DFT results

crystal  space group  case  experimental value  method  remark  result
magnesium scandium sulfide thiospinel  -  starting from the Fd-3m phase  volume 21.43 Å³/atom (diffraction)  LDA  -  volume per atom 20.5 A^3/atom
ordered NbAs0.25P0.75  No. 9  ordered Cc structure with 50% unlike-atom pairs  -  LDA  doubtful: it includes the strain energy of another functional's geometry  heat of formation -1.01 eV atom⁻¹
NbWMo2S8  P-6m2  -  -  rVV10  -  unit-cell parameter a 3.255 Å; lattice parameter c 24.71 Å; D_calc 5.309 g/cm³; ⟨dNN⟩ 2.454 Å
Sn2Cs2Br3I3  No. 47  +0.75% isotropic strain within the (001) plane  -  GGA-PBE  -  distance from Cs to its farthest first-shell neighbor 4.521 Å; strain component in the direction normal to (001) -0.221 %
TaNbW2Se8  Pmm2  -0.8% biaxial strain in the (010) plane  -  GFN1-xTB (tight binding)  -  volume per atom 18.2 A^3/atom
Re5Nb  No. 65  -  -  LDA  -  D_calc 18.99 g/cm³; ⟨dNN⟩ 2.669 Å; unit-cell parameter a 3.100 Å; b 13.16 Å; lattice parameter c 4.387 Å; Re-site bond length averaged over the 8 nearest neighbours 2.685 Å
SnHfCl8  No. 3  -  -  LDA  doubtful  harmonic mean of the directional hole effective masses 2.373 m0
GaGe  No. 119  -  -  GGA-PBEsol  -  volume per atom 18.1 A^3/atom
Fe3PtB2  Fmm2  -  -  PET-OMat-S (machine-learned potential)  -  wavenumber of the lowest-lying optical phonon at the Brillouin zone centre (negative if imaginary) -119.5 cm^-1
SnMgLi2  No. 194  using the Li2MgPb cell parameters  -  PET-MAD-S 1.6 (machine-learned potential)  -  elastic stiffness constant C44 12.17 GPa; polycrystalline Poisson's ratio ν (Hill average) 0.200; vL (polycrystal) 4.293 km s⁻¹; transverse wave speed cT in a polycrystalline solid 2.629 km s⁻¹; elastic Debye temperature θD 305.6 K
Sn2LaRbO6  No. 123  -  -  HSE06@PBE  -  calculated smallest valence-to-conduction band gap at the same k-point 3.463 eV
CuGaHfTiO6  R3  -  -  SevenNet-l3i5 (machine-learned potential)  -  elastic stiffness constant C44 19.84 GPa; polycrystalline Poisson's ratio ν (Hill average) 0.390; vL (polycrystal) 5.316 km s⁻¹; transverse wave speed cT in a polycrystalline solid 2.260 km s⁻¹; elastic Debye temperature θD 342.0 K